| compound | space group | method | atomic volume [Å3/atom] | experiment |
|---|---|---|---|---|
| trigonal TiSSe | P3m1, #156 | PBE+D3(BJ) | 19.3 | - |
| orthorhombic TiTaGe$_{2}$Si$_{2}$ | F222, #22 | PET-OMat-S (machine-learned potential) | 15.3 | - |
| orthorhombic TaZrNb$_{2}$W$_{2}$ | Pmma, #51 | GGA-PBEsol | 18.2 | - |
| trigonal SrAl$_{2}$Si$_{2}$ | P$\bar{3}$m1, #164 | GGA-PBEsol | 22.2 | - |
| Cd2AsCl | R3m | GGA-PBEsol | 28.8 | - |
| Cu3In2AlO6 | C2/m | GGA-PBEsol | 12.4 | - |
| monoclinic ordered Ga$_{0.75}$Al$_{0.25}$As$_{0.25}$P$_{0.5}$Sb$_{0.25}$ | Cm, #8 | GFN1-xTB (tight binding) | 23.7 | - |
| orthorhombic manganese phosphide | Pnma, #62 | SevenNet-0 (machine-learned potential) | 11.8 | volume 12.34 Å³/atom (diffraction) |
| monoclinic MgIn$_{2}$As | Cm, #8 | GGA-PBEsol | 24.0 | - |
| monoclinic ordered Sn$_{0.5}$Ge$_{0.25}$Si$_{0.25}$ | C2/m, #12 | GGA-PBE | 28.5 | - |
| tetragonal lanthanum dicarbide | - | GGA-PBE | 17.1 | volume 16.95 Å³/atom (diffraction) |
| Sn3PbSeS3 | P4/mmm | GGA-PBE | 26.2 | - |
| tetragonal CaCo$_{2}$P$_{2}$ | I4/mmm, #139 | CHGNet 0.3.0 (machine-learned potential) | 14.0 | - |
| BaLaGaO4 | I4mm | GGA-PBE | 14.6 | BaLaGaO4 (P212121): volume 15.42 Å³/atom (diffraction) |
| monoclinic PtPdGeSi | P2$_{1}$/m, #11 | PET-OMat-S (machine-learned potential) | 16.0 | - |
| tetragonal CoIr | P4/mmm, #123 | optB88-vdW | 12.7 | - |